Calculated properties

crystal & space group & system & theory & remark & result & expt. \\
\hline
La2O2Se & I4/mmm & +0.5% biaxial strain in the (001) plane & AM05 & - & theoretical Eg^dir 2.494 eV & - \\
CsAlH4 & F-43m & - & PET-OMAD-S (machine-learned potential) & - & bulk modulus B0 8 GPa & - \\
In2Al2As3Sb & R3m & +3% uniaxial strain along [1-100] & r2SCAN meta-GGA & - & average volume per atom 27.5 Å^3/atom & - \\
Nb3Rh & Pm-3n & - & DFT (PBEsol) & without LO-TO splitting & highest-frequency Γ mode without LO–TO splitting 284 1/cm & - \\
Mg2Hg4TeSSe4 & C2/m & - & r2SCAN meta-GGA & - & lowest optical phonon frequency at Γ (imaginary shown as negative) -125.0 1/cm & - \\
MgLaAgIn & F-43m & - & r2SCAN meta-GGA & - & lowest optical phonon frequency at Γ (imaginary shown as negative) 73.56 1/cm & - \\
CaScGa & P63/mmc & - & DFT-LDA & doubtful: it includes the strain energy of another functional's geometry & E_f -0.39 eV/atom & - \\
SnPt2S4Se2 & P3m1 & - & r²SCAN+D3(BJ) & - & me* 0.53 mₑ & - \\
LaYInAl & F-43m & - & HSE06 hybrid DFT & without LO-TO splitting & highest-frequency Γ mode without LO–TO splitting 212 1/cm & - \\
Lu2BiSbO6 & R3 & - & SCAN0 & - & theoretical bandgap 4.94 eV & - \\
α-AuO2F6 & - & at p = 1 GPa & r²SCAN+D3(BJ)-ATM & - & average volume per atom 12.5 Å^3/atom & AuO2F6 (P-1) at ambient pressure: volume 13.27 Å³/atom (diffraction) \\
HfPt3 & Pm-3m & fixed VPt3 cell & DFT (PBEsol) & without LO-TO splitting & highest-frequency Γ mode without LO–TO splitting 210 1/cm & - \\